DFT results

crystal	symmetry	system	experiment	theory	remark	result
InAl₂N₃	Cmc2₁	-	-	r²SCAN	-	volume 11.9 Å³ per atom
CoInGe	Pnma	-	-	r²SCAN	-	volume 16.3 Å³ per atom
YMoO₃	Pnma	-	-	r2SCAN+U+rVV10	-	bulk modulus 190 GPa
SrMg₅Hg₂	Immm	-	-	r²SCAN	-	net magnetic moment 0.00 μB per atom
sarcopside-type Ni₃(PO₄)₂	-	(1 0 0) slab	-	r2SCAN+U	-	ionization potential 8.12 eV
MgCr₃VS₈	R3m	-	-	HSE	-	calculated band gap 0.81 eV
BaMn₂Ge₂	I4/mmm	-	-	r²SCAN	-	bulk modulus 57 GPa
BaSn₃S₄	Pm	(1 1 0) slab	-	r²SCAN	perhaps lowered by a distortion	surface energy 0.29 J/m²
NaBa₂Al₂H₁₁	I4/mmm	-	-	r²SCAN	-	net magnetic moment 0.00 μB per atom
Mn₂FeB₂	Cmmm	(0 4 1) slab	-	r²SCAN	-	surface energy 2.74 J/m²
BaSr₂Ti₂O₇	I4/mmm	-	-	the RPA on formation and cohesion (on r2SCAN's orbitals)	-	cohesive energy by the RPA 5.94 eV per atom
CaBeO2	I-42d	-	-	r²SCAN	-	bulk modulus 137 GPa
V₂O₅	C2/m	-	-	r2SCAN+rVV10	-	net magnetic moment 0.00 μB per atom
CoAs2O6	P-31m	-	-	r2SCAN+U	-	bulk modulus 169 GPa
chalcopyrite AgGaTe₂	-	-	linear thermal expansion coefficient = 4.2 10⁻⁶/K	r2SCAN, quasi-harmonic to first order	-	mean linear thermal expansion at 300 K by r2SCAN 9.1 10⁻⁶/K; mean linear thermal expansion from 300 to 1000 K by r2SCAN 9.4 10⁻⁶/K; mean Grüneisen parameter at 300 K by r2SCAN 0.96; thermal pressure coefficient at 300 K by r2SCAN 1.25 MPa/K
Sb₂TeI	R3̄m	-	-	the RPA on formation and cohesion (on r2SCAN's orbitals)	-	formation energy by the RPA -0.156 eV per atom; cohesive energy by the RPA 2.37 eV per atom
Sc₄GeS₂	Cmcm	compare: mixture	-	BEEF-vdW	-	formation energy in BEEF-vdW -1.357 eV per atom; spread of the formation energy over BEEF-vdW's ensemble 0.135 eV per atom; spread of the energy above the mixture of its competing phases 19 meV per atom; share of the ensemble in which it lies below the mixture of its competing phases 5 %
AgMgPO₄	Cmcm	-	-	r²SCAN	-	bulk modulus 114 GPa
delafossite CuFeO₂	-	-	ordered moment = 4.4 μB (for Fe, by neutron diffraction), saturation moment per atom = 1.25 μB (delafossite, rhombohedral, powder, in a saturating field, 8 K, pulsed-field magnetization)	r2SCAN+U+rVV10	-	largest atomic moment 4.00 μB; magnetisation 0.00 T; lead of parallel spins over the best other order -11 meV per magnetic atom
BaGdSb	P4/nmm	-	-	r²SCAN	-	formation energy -1.07 eV per atom
Cu₈Ga	I4/mmm	-	-	the RPA on formation and cohesion (on r2SCAN's orbitals)	-	cohesive energy by the RPA 3.26 eV per atom; formation energy by the RPA -0.062 eV per atom
Fe₃Ir₄	I4/mmm	-	-	r²SCAN	-	bulk modulus 255 GPa
Rb₂NaAu₇	Cmmm	-	-	r²SCAN	-	net magnetic moment 0.00 μB per atom
Rb2SnO2	P212121	-	-	r²SCAN	-	density 4.37 g/cm³; energy above competing phases -14 meV/atom; cohesive energy 3.60 eV/atom